Calculated properties

Task: estimate the LDA result for rock-salt CaS (Fm-3m) (+0.8% biaxial strain in the (111) plane).
Answer: volume per atom 21.9 Å³/atom
Experiment gives unstrained CaS (Fm-3m) a volume of 23.03 Å³/atom (diffraction).

Q: What does AM05 give for TaNb2N3 (P-62m)?
A: The volume per atom is 10.7 Å³/atom.

Q: What does PBEsol give for marcasite-type FeSe2 (Pnnm)?
A: The volume per atom is 15.9 Å³/atom.
In the lab, FeSe2 (Pnnm) shows a volume of 16.48 Å³/atom (50 K, diffraction).

Task: estimate the r2SCAN result for fcc lithium (+2.4% biaxial strain in the (110) plane).
Answer: volume per atom 21.5 Å³/atom
Measurements on unstrained Li (Fm-3m) find a volume of 21.35 Å³/atom (diffraction).

Q: What does PBEsol give for vacancy-ordered double perovskite rubidium hexachloroplatinate (Fm-3m, cubic)?
A: The volume per atom is 26.9 Å³/atom.
When it is measured, the volume is 26.81 Å³/atom (diffraction).

Task: estimate the r2SCAN result for kotulskite (PdTe) (P63/mmc) (-2.4% uniaxial strain along [0001]).
Answer: volume per atom 21.5 Å³/atom
In experiments on unstrained PdTe (P63/mmc), the volume is 21.17 Å³/atom (diffraction).

Task: estimate the PBEsol result for aluminum titanium carbide (AlTiC<sub>2</sub>) (R-3m, rhombohedral).
Answer: volume per atom 9.8 Å³/atom

Task: estimate the revPBE+D3(BJ) result for cubic zinc telluride (-2.4% biaxial strain in the (001) plane).
Answer: volume per atom 27.2 Å³/atom
Measurements on unstrained ZnTe (F-43m) find a volume of 28.22 Å³/atom (diffraction).

Task: estimate the PET-MAD-S 1.6 (machine-learned potential) result for hexagonal close-packed rhenium (-3% biaxial strain in the (10-10) plane).
Answer: volume per atom 14.1 Å³/atom
As measured, unstrained Re (P63/mmc) has a volume of 14.71 Å³/atom (diffraction).

Q: What does PBEsol give for wurtzite ZnS (P63mc)?
A: The volume per atom is 19.2 Å³/atom.
Experimentally, it has a volume of 19.81 Å³/atom (diffraction).

Task: estimate the PBEsol+D3(BJ) result for Janus SnSSe (P3m1).
Answer: volume per atom 22.5 Å³/atom

Q: What does PBE give for β-tin (I4<sub>1</sub>/amd, tetragonal) (at 8 GPa)?
A: The volume per atom is 25.1 Å³/atom.
Experiment gives Sn (I41/amd) at ambient pressure a volume of 27.05 Å³/atom (diffraction).

Q: What does PET-OMAD-S (machine-learned potential) give for Ta<sub>2</sub>Be intermetallic (I4/mcm, tetragonal)?
A: The volume per atom is 14.5 Å³/atom.

Task: estimate the PBEsol result for AlBNP (P3m1, trigonal).
Answer: volume per atom 11.4 Å³/atom

Task: estimate the PBEsol result for AlBN<sub>2</sub> (P-4m2, tetragonal) (+1.5% biaxial strain in the (001) plane).
Answer: volume per atom 8.2 Å³/atom

Q: What does PET-OMat-S (machine-learned potential) give for vacancy-ordered double perovskite Rb2SnCl6 (Fm-3m) (at 1 GPa)?
A: The volume per atom is 29.3 Å³/atom.
In experiments on Rb2SnCl6 (Fm-3m) at ambient pressure, the volume is 28.94 Å³/atom (diffraction).

Task: estimate the GFN1-xTB (tight binding) result for graphite (carbon) (P6<sub>3</sub>/mmc, hexagonal) (+0.5% biaxial strain in the (0001) plane).
Answer: volume per atom 8.6 Å³/atom
In the lab, unstrained C (P63/mmc) shows a volume of 8.82 Å³/atom (diffraction).

Q: What does PBEsol give for Ti<sub>2</sub>Cd intermetallic (I4/mmm, tetragonal) (+0.8% biaxial strain in the (001) plane)?
A: The volume per atom is 17.7 Å³/atom.
As measured, unstrained Ti2Cd (I4/mmm) has a volume of 18.36 Å³/atom (diffraction).

Q: What does r2SCAN give for NiSi<sub>3</sub>P<sub>4</sub> (I-42m, tetragonal) (+2% biaxial strain in the (001) plane)?
A: The volume per atom is 17.6 Å³/atom.
As measured, unstrained NiSi3P4 (I-42m) has a volume of 17.22 Å³/atom (diffraction).

Task: estimate the PBEsol result for calcite CaCO3 (R-3c) (+0.8% biaxial strain in the (0001) plane).
Answer: volume per atom 12.3 Å³/atom
Experimentally, unstrained CaCO3 (R-3c) has a volume of 12.25 Å³/atom (297 K, diffraction).

Q: What does PET-OMat-S (machine-learned potential) give for YAuGe (P63mc)?
A: The volume per atom is 21.2 Å³/atom.
Experimentally, it has a volume of 20.52 Å³/atom (diffraction).

Q: What does rev-vdW-DF2 give for Zr2TiC3 (P-3m1)?
A: The volume per atom is 12.1 Å³/atom.

Q: What does r2SCAN give for ZnWO<sub>4</sub> (zinc tungstate) (P2/c, monoclinic)?
A: The volume per atom is 11.0 Å³/atom.
Experimentally, it has a volume of 11.03 Å³/atom (diffraction).

Task: estimate the PET-OMAD-S (machine-learned potential) result for ordered BaTe<sub>0.75</sub>Se<sub>0.25</sub> (Pm-3m, cubic).
Answer: volume per atom 40.4 Å³/atom

Task: estimate the GFN1-xTB (tight binding) result for zincblende indium phosphide (F-43m, cubic) (-1% biaxial strain in the (110) plane).
Answer: volume per atom 26.4 Å³/atom
In the lab, unstrained InP (F-43m) shows a volume of 25.41 Å³/atom (diffraction).

Task: estimate the MACE-MPA-0 (machine-learned potential) result for zincblende cadmium telluride (+2.4% uniaxial strain along [110]).
Answer: volume per atom 37.1 Å³/atom
As measured, unstrained CdTe (F-43m) has a volume of 34.01 Å³/atom (diffraction).

Q: What does SevenNet-l3i5 (machine-learned potential) give for wurtzite zinc oxide (P6<sub>3</sub>mc, hexagonal) (+1.2% biaxial strain in the (0001) plane)?
A: The volume per atom is 12.6 Å³/atom.
As measured, unstrained ZnO (P63mc) has a volume of 11.90 Å³/atom (293 K, diffraction).

Q: What does PET-OMAD-S (machine-learned potential) give for ordered BaTe<sub>0.5</sub>S<sub>0.5</sub> (P4/mmm, tetragonal)?
A: The volume per atom is 37.3 Å³/atom.

Task: estimate the r2SCAN result for Sr<sub>2</sub>Bi intermetallic (I4/mmm, tetragonal).
Answer: volume per atom 39.5 Å³/atom
In experiments on it, the volume is 36.98 Å³/atom (diffraction).

Q: What does optB86b-vdW give for NaZnSb (P4/nmm) (at 2 GPa)?
A: The volume per atom is 23.0 Å³/atom.
In the lab, NaZnSb (P4/nmm) at ambient pressure shows a volume of 24.61 Å³/atom (diffraction).

Task: estimate the WC result for wurtzite boron phosphide (P6<sub>3</sub>mc, hexagonal) (-2.4% biaxial strain in the (11-20) plane).
Answer: volume per atom 11.1 Å³/atom
Experimentally, unstrained BP (F-43m) has a volume of 11.77 Å³/atom (diffraction).

Task: estimate the LDA result for ordered Sr<sub>0.5</sub>Ca<sub>0.5</sub>F<sub>2</sub> (P4/mmm, tetragonal).
Answer: volume per atom 13.8 Å³/atom